{"compound": "ScMn6Sn7", "space_group": "Cm", "method": "r2SCAN", "largest site-resolved magnetic moment [μ_B]": 3.76, "volume magnetization μ0M [T]": 0.00, "abs((N_↑ − N_↓)/(N_↑ + N_↓)) at EF [%]": 0.00, "energy advantage of parallel spin alignment over the best alternative arrangement [meV per magnetic atom]": -52.4}
{"compound": "Co8Rh", "space_group": "I4/mmm", "method": "r2SCAN", "largest site-resolved magnetic moment [μ_B]": 2.01, "volume magnetization μ0M [T]": 1.83, "abs((N_↑ − N_↓)/(N_↑ + N_↓)) at EF [%]": 61, "energy advantage of parallel spin alignment over the best alternative arrangement [meV per magnetic atom]": 278}
{"compound": "Pb8Zr7TcO23F", "space_group": "P1", "method": "r2SCAN", "remark": "the magnetic order is undecided", "largest site-resolved magnetic moment [μ_B]": 1.16, "volume magnetization μ0M [T]": 0.04}
{"compound": "Ni9O14", "space_group": "P-1", "method": "r2SCAN+U", "largest site-resolved magnetic moment [μ_B]": 1.56, "volume magnetization μ0M [T]": 0.44, "energy advantage of parallel spin alignment over the best alternative arrangement [meV per magnetic atom]": 3}
{"compound": "CsRh₃O₆", "space_group": "C2/m, monoclinic", "method": "r2SCAN", "remark": "the magnetic order is undecided", "largest site-resolved magnetic moment [μ_B]": 0.11, "volume magnetization μ0M [T]": 0.04, "abs((N_↑ − N_↓)/(N_↑ + N_↓)) at EF [%]": 49, "energy advantage of parallel spin alignment over the best alternative arrangement [meV per magnetic atom]": 0.0}
{"compound": "ScHfTiC₂", "space_group": "P3̄m1, trigonal", "method": "r2SCAN", "remark": "the magnetic order is undecided", "largest site-resolved magnetic moment [μ_B]": 0.05, "volume magnetization μ0M [T]": 0.02, "abs((N_↑ − N_↓)/(N_↑ + N_↓)) at EF [%]": 8}
{"compound": "β-manganese(IV) oxide", "space_group": "P4₂/mnm, tetragonal", "method": "r2SCAN+rVV10", "largest site-resolved magnetic moment [μ_B]": 2.38, "volume magnetization μ0M [T]": 0.00, "energy advantage of parallel spin alignment over the best alternative arrangement [meV per magnetic atom]": -61.4, "measured": "ordered moment 2.34 μB (rutile, for Mn, neutron scattering)"}
{"compound": "SnNb₇V₇SiO₃₂", "space_group": "P1, triclinic", "method": "r2SCAN+U", "remark": "the magnetic order is undecided", "largest site-resolved magnetic moment [μ_B]": 1.47, "volume magnetization μ0M [T]": 0.00, "energy advantage of parallel spin alignment over the best alternative arrangement [meV per magnetic atom]": -10}
{"compound": "Nd₂Cu₂O₅", "space_group": "Pbam, orthorhombic", "method": "r2SCAN", "remark": "4f moments left out", "largest site-resolved magnetic moment [μ_B]": 0.52, "volume magnetization μ0M [T]": 0.00, "energy advantage of parallel spin alignment over the best alternative arrangement [meV per magnetic atom]": -98}
{"compound": "Hf7Ge16OsO48", "space_group": "P2", "method": "r2SCAN", "remark": "the magnetic order is undecided", "largest site-resolved magnetic moment [μ_B]": 0.98, "volume magnetization μ0M [T]": 0.02}
{"compound": "Ni2RhO4", "space_group": "Imma", "method": "r2SCAN", "largest site-resolved magnetic moment [μ_B]": 1.65, "volume magnetization μ0M [T]": 0.16, "abs((N_↑ − N_↓)/(N_↑ + N_↓)) at EF [%]": 100, "energy advantage of parallel spin alignment over the best alternative arrangement [meV per magnetic atom]": -148}
{"compound": "ScZrFe₂GeSi", "space_group": "Pmma, orthorhombic", "method": "r2SCAN", "largest site-resolved magnetic moment [μ_B]": 2.72, "volume magnetization μ0M [T]": 0.59, "abs((N_↑ − N_↓)/(N_↑ + N_↓)) at EF [%]": 23, "energy advantage of parallel spin alignment over the best alternative arrangement [meV per magnetic atom]": 28}
{"compound": "Cs2La2S3", "space_group": "P-6m2", "method": "r2SCAN+rVV10", "remark": "the magnetic order is undecided", "largest site-resolved magnetic moment [μ_B]": 0.17, "volume magnetization μ0M [T]": 0.03, "abs((N_↑ − N_↓)/(N_↑ + N_↓)) at EF [%]": 21}
{"compound": "MnIrTe", "space_group": "F4̄3m, cubic", "method": "r2SCAN", "largest site-resolved magnetic moment [μ_B]": 3.97, "volume magnetization μ0M [T]": 0.81, "abs((N_↑ − N_↓)/(N_↑ + N_↓)) at EF [%]": 81, "energy advantage of parallel spin alignment over the best alternative arrangement [meV per magnetic atom]": 20}
{"compound": "La₆IrO₁₂", "space_group": "R3̄, rhombohedral", "method": "r2SCAN", "largest site-resolved magnetic moment [μ_B]": 1.22, "volume magnetization μ0M [T]": 0.00, "energy advantage of parallel spin alignment over the best alternative arrangement [meV per magnetic atom]": -1}
{"compound": "ZrCo₂Ge₂", "space_group": "I4/mmm, tetragonal", "method": "r2SCAN", "largest site-resolved magnetic moment [μ_B]": 0.61, "volume magnetization μ0M [T]": 0.00, "abs((N_↑ − N_↓)/(N_↑ + N_↓)) at EF [%]": 0.00, "energy advantage of parallel spin alignment over the best alternative arrangement [meV per magnetic atom]": -6}